Calculated properties

Within r2SCAN, the (111) surface of Mg5Sc2O8 (space group I4/mmm) is found to have a surface energy γ of 1.57 J/m^2.
Within r2SCAN, Al4 K2 Sn1 Te8 (space group C2) is found to have a compression modulus of 16 GPa.
Within HSE06, Ni5 Sb5 Y1 Zr3 (space group P1) is found to have a theoretical band gap of 0.69 eV.
Within HSE06, Cu2Al2TeSe3 (space group C2) is found to have a total magnetic moment per atom of 0.00 μ_B/atom.
Within r2SCAN, CdSiP2 (space group I-42d) (no spin) is found to have a ΔEf of -0.29 eV atom⁻¹. In experiments on CdSiP2 (I-42d), the formation enthalpy is -108.8 kJ/mol.
Within r2SCAN, double perovskite Ba2ScTaO6 is found to have a compression modulus of 163 GPa.
Within r²SCAN+rVV10, CaAl3(NO2)F12 (space group R-3m) is found to have a crystal density of 2.45 g/cm³, a formation energy ΔEcp relative to the most competing phases of 32 meV atom⁻¹ and a cohesive energy of 5.05 eV atom⁻¹.
Within Boltzmann equation in PET-MAD, on a structure that the potential relaxed and DFT didn't, As1 Mg1 Rb1 (space group P4/nmm) (temperature: 300) is found to have a ratio of coherences' conductivity κC to total lattice thermal conductivity at 300 K (Boltzmann equation, machine-learned force field) of 1.56 %, a relative contribution of four-phonon processes to the scattering of heat-carrying modes at 300 K, from the Boltzmann transport equation with a machine-learned potential of 10.5 %, a phonon mean free path at 50% cumulative lattice thermal conductivity at 300 K (BTE, machine-learning potential) of 26.7 nm, a phonon thermal conductivity along a at 300 K from the BTE with MLIP force constants of 4.37 W/mK, a lattice thermal conductivity κb at 300 K from BTE calculations with an ML potential of 4.37 W/mK and a c-axis phonon thermal conductivity κph at T = 300 K (Boltzmann transport equation, MLFF) of 1.29 W/mK.
zinc titanium nitride (ZnTiN2) (space group P3m1) was studied in r²SCANh, where its theoretical band gap equals 2.04 eV.
the Cs2 I1 In1 Se2 (110) surface (space group I-4m2) was studied in r²SCAN+rVV10, where its surface energy γ equals 0.29 J/m^2.
Within r2SCAN, O10 Po2 Ti3 (space group C2/c) is found to have a volume of 11.9 Å³/atom.
Li3SnTe (space group P4/nmm) (wavelength: 555, thickness: 200) was studied in PBEsol, where its lowest plasma energy ħω_p over all polarisations equals 0.60 eV, its principal plasma energy ratio ħω_p,mid/ħω_p,max equals 1, its R at 555 nm equals 36 %, its plasmonic figure of merit −ε′/ε″ at 555 nm equals 0.00, its L* equals 68 and its redness (a*) equals 15.
Within Boltzmann equation in r²SCAN, cubic calcium nitride is found to have a r2SCAN average phonon linewidth-to-frequency ratio at 300 K of 2.2 %.
Ca4 O5 Sn1 (space group I4) was studied in r²SCAN+rVV10, where its volume equals 14.2 Å³/atom.
Ba1 Rb1 Sb1 (space group Pnma) was studied in r2SCAN, where its total magnetic moment per atom equals 0.00 μ_B/atom.
Within r2SCAN, the As8 Ga6 Si1 Zn1 (110) surface (space group F-43m) is found to have a valence band maximum below the vacuum level of 4.92 eV.
the Fe3 Gd2 Ni7 (103) surface (space group C2/m) was studied in r2SCAN, where its surface energy γ equals 1.98 J/m^2.
Within r²SCAN+D4, HfGeTe (space group P4/nmm) is found to have a volume of 23.2 Å³/atom. In experiments on it, the volume is 21.22 Å³/atom (diffraction).
Zn4Se3S (space group P-43m) was studied in r²SCAN+rVV10, where its compression modulus equals 71 GPa.
Within HSE06, CsTlTi4V6O24 (space group R-3) is found to have a volume of 15.2 Å³/atom.
Ca1 O11 Ta4 (space group P6322) was studied in a learned potential, quasi-harmonic to first order, on a structure that the potential relaxed and DFT didn't, where its direction-averaged linear CTE at 300 K (MLIP) equals 4.8 ×10⁻⁶ K⁻¹, its mean linear thermal expansion coefficient from 300 to 1000 K predicted by a machine-learning potential equals 5.9 ×10⁻⁶ K⁻¹, its MLIP-predicted mode-averaged Gruneisen parameter at T = 300 K equals 1.13, its thermal pressure coefficient αK_T at 300 K (MLIP) equals 2.73 MPa/K, its lattice thermal expansion coefficient (1/a)(da/dT) at 300 K with an ML potential equals 8.4 ×10⁻⁶ K⁻¹ and its linear thermal expansion coefficient along the b axis at 300 K from a machine-learned potential equals 8.4 ×10⁻⁶ K⁻¹.
Within r²SCAN+rVV10, In1 Na1 Se2 (space group R-3m) is found to have a theoretical band gap of 1.46 eV.
Al3 Ga4 Mg1 (space group P4/mmm) was studied in PBEsol, where its theoretical band gap equals 0.00 eV.
Within HSE06+D3, ordered W0.25Mo0.75S2 (space group P63/mmc) is found to have a ΔEf of -0.95 eV atom⁻¹.